DFT results

| Crystal | Symmetry | System | Method | Remark | Result | experiment |
|---|---|---|---|---|---|---|
| Hf4Ni4Si3Ge | P-43m | - | DFT (PBE) | - | electron band mass 0.63 m0 | - |
| L1₁-ordered PtCu(10-10) | - | 6.3 Å slab | MACE-MPA-0 (machine-learned potential) | - | specific surface energy 1.73 J/m2 | - |
| HgZn2S2Se | Imm2 | - | Stillinger-Weber (force field) | without LO-TO splitting | highest-frequency Γ mode without LO–TO splitting 447 1/cm | - |
| ZnSiN2 | P3m1 | - | r2SCAN+D3(BJ) | - | computed widest DOS gap near the Fermi level E_F 1.014 eV; computed ε(lowest unoccupied) − ε(highest occupied) 1.014 eV | - |
| Re2CrMoO12 | I4/mmm | - | DFT (r2SCAN) | - | V/N 12.9 Å^3/atom | - |
| Sb2InP3(11-20) | P-6m2 | 4.7 Å slab | DFT (PBE) | - | mean nearest-neighbour (NN) spacing 2.593 Å; separation of the film's two opposite outermost atomic planes 2.914 Å; closest atom–atom distance 2.591 Å | - |
| Ba2SrCdGe4Si | Cm | - | DFT (r2SCAN) | doubtful: it includes the strain energy of another functional's geometry | Sr3CdGe4Si–Ba3CdGe4Si mixing energy (Cm endmembers as reference) 3.772 meV per atom | - |
| ZrSiC2 | P3m1 | neutral Zr-on-Si antisite (site 1 of 3), 36-atom cell, from the pure elements | SevenNet-0+D3(BJ) (machine-learned potential) | - | defect formation energy -0.63 eV | - |
| zinc-blende TaC(110) | - | 5.1 Å slab | DFT (PBEsol) | - | mean nearest-neighbour (NN) spacing 2.030 Å; separation of the film's two opposite outermost atomic planes 3.587 Å; closest atom–atom distance 2.011 Å | - |
| InAlPSb | R3m | - | DFT (r2SCAN) | - | V/N 27.5 Å^3/atom | - |
| beta-GaSe | P63/mmc | atomically thin sheet, 2-layer | r2SCAN+D3(BJ) | - | computed bandgap 2.00 eV | GaSe (P63/mmc): band gap = 3.0 eV (film, doped, 2 layers, 77 K, scanning tunnelling spectroscopy) |
| ZrO2(100) | P42/nmc | 9.0 Å slab | LAK | doubtful: it includes the strain energy of another functional's geometry | specific surface energy 1.61 J/m2 | ZrO2 (tetragonal, P42/nmc): mean surface energy = 0.9 J/m² (powder, nanostructure, surface enthalpy, nanocrystalline, area from XRD crystallite size, oxide melt solution calorimetry) |
| PbSnSTe(11-20) | R3m | 4.3 Å slab | DFT (PBEsol) | - | specific surface energy 0.23 J/m2 | - |
| Pb5S4Se(010) | Immm | 8.9 Å slab | DFT (PBEsol) | - | specific surface energy 0.29 J/m2 | - |
| ScCuS2(11-20) | P3m1 | 7.4 Å slab | DFT (PBEsol) | - | computed minimum direct band gap 1.392 eV | bulk ScCuS2 (P3m1): smallest direct gap = 2.3 eV (optical absorption) |
| Ga3AlSb4 | Pmm2 | Te substituting for Sb (next to 2 Al and 2 Ga), 1 in 16 | SevenNet-l3i5 (machine-learned potential) | - | ΔE_sub -0.20 eV | - |